How well do first-principles methods describe Y2Cu2O5 (Pnma)?

Volume: calculated: HSE06 13.81 Å³/atom; r²SCAN+U 13.78 Å³/atom; r2SCAN 13.73 Å³/atom | measured: 13.77 Å³/atom (diffraction)